{"compound": "Li4ON2", "space_group": "Imm2", "method": "GGA-PBEsol", "ΔE_f [eV/atom]": -0.88}
{"compound": "ordered Cd0.2Zn0.8O", "space_group": "I-4", "method": "r²SCAN", "ΔE_f [eV/atom]": -1.53}
{"compound": "MnFe2TiO6", "space_group": "R-3", "method": "r2SCAN+U", "ΔE_f [eV/atom]": -2.22}
{"compound": "ZrTeSe2", "space_group": "P2_1/m", "method": "r2SCAN+rVV10", "ΔE_f [eV/atom]": -1.13}
{"compound": "YCrB4", "space_group": "Pbam", "method": "r2SCAN+rVV10", "ΔE_f [eV/atom]": -0.72}
{"compound": "Rb2SrBeI4Br2", "space_group": "Cmc2_1", "method": "r²SCAN", "ΔE_f [eV/atom]": -1.61}
{"compound": "LiBiSe2", "space_group": "P41212", "method": "r2SCAN+rVV10", "ΔE_f [eV/atom]": -0.80}
{"compound": "CuO", "space_group": "Pm-3m", "expt.": "CuO (tenorite, C2/c): formation enthalpy -157.3 kJ/mol, or -0.8152 eV/atom (298 K)", "method": "r2SCAN+U", "ΔE_f [eV/atom]": -0.40}
{"compound": "Y2MgCS2", "space_group": "P-3m1", "method": "HSE06", "ΔE_f [eV/atom]": -1.50}
{"compound": "HfTiTa3Nb3", "space_group": "R-3m", "method": "r²SCAN", "ΔE_f [eV/atom]": 0.06}
{"compound": "Nb8AuIn", "space_group": "Cmmm", "method": "r²SCAN", "ΔE_f [eV/atom]": -0.02}
{"compound": "Li2Sr2N", "space_group": "R-3m", "method": "vdW-DF3-opt2", "ΔE_f [eV/atom]": -0.36}
{"compound": "TlPF6", "space_group": "R-3m", "method": "r2SCAN+rVV10", "ΔE_f [eV/atom]": -2.74}
{"compound": "Mn4FeTe5", "space_group": "R-3m", "method": "r²SCAN", "ΔE_f [eV/atom]": -0.41}
{"compound": "LiMg2Bi2", "space_group": "P-3m1", "method": "r2SCAN+rVV10", "ΔE_f [eV/atom]": -0.30}
{"compound": "CaYTe2", "space_group": "Fd-3m", "method": "r²SCAN", "ΔE_f [eV/atom]": -1.71}
{"compound": "ZrMo4O14", "space_group": "P-1", "method": "rev-vdW-DF2", "ΔE_f [eV/atom]": -2.27}
{"compound": "Al2BiP", "space_group": "I-42d", "method": "r²SCAN", "ΔE_f [eV/atom]": -0.32}
{"compound": "SrNiH3", "space_group": "P6_3/mmc", "method": "r²SCAN", "ΔE_f [eV/atom]": -0.42}
{"compound": "LiSbO3", "space_group": "R3c", "method": "r²SCAN", "ΔE_f [eV/atom]": -1.83}
{"compound": "HfTe3", "space_group": "P2_1/m", "method": "r2SCAN+rVV10", "ΔE_f [eV/atom]": -0.73}
{"compound": "BiScTe3", "space_group": "Pnma", "method": "HSE06+D3", "ΔE_f [eV/atom]": -0.82}
{"compound": "BaSr3W4O4N8", "space_group": "P1", "method": "r2SCANh", "ΔE_f [eV/atom]": -1.56}
{"compound": "RaIn4Se7", "space_group": "Pc", "method": "r²SCAN", "ΔE_f [eV/atom]": -0.98}
{"compound": "hexagonal Li2O2", "space_group": "P63/mmc", "expt.": "formation enthalpy -632.62 kJ/mol (hexagonal, 298 K)", "method": "r²SCAN", "ΔE_f [eV/atom]": -1.53}
{"compound": "Li3GeSb3Te7", "space_group": "R3m", "method": "r²SCAN", "ΔE_f [eV/atom]": -0.43}
{"compound": "TlBaLaSc2Se2S4", "space_group": "Cc", "method": "r²SCAN", "ΔE_f [eV/atom]": -2.03}
{"compound": "CsTlTi4V6O24", "space_group": "R-3", "method": "HSE06", "ΔE_f [eV/atom]": -2.63}
{"compound": "α-Cs2CdI4", "space_group": "P2_1/m", "method": "r2SCAN+rVV10", "ΔE_f [eV/atom]": -1.35}
{"compound": "MgCd2P2", "space_group": "P-3m1", "method": "r²SCAN", "ΔE_f [eV/atom]": -0.32}
{"compound": "Be2SiO4", "space_group": "I-42d", "expt.": "Be2SiO4 (R-3): formation enthalpy -2117 kJ/mol, or -3.134 eV/atom (298 K, NIST-JANAF thermochemical tables)", "method": "HSEsol", "ΔE_f [eV/atom]": -2.91}
{"compound": "YIn2N3", "space_group": "Cmc2_1", "method": "r²SCAN", "ΔE_f [eV/atom]": -0.64}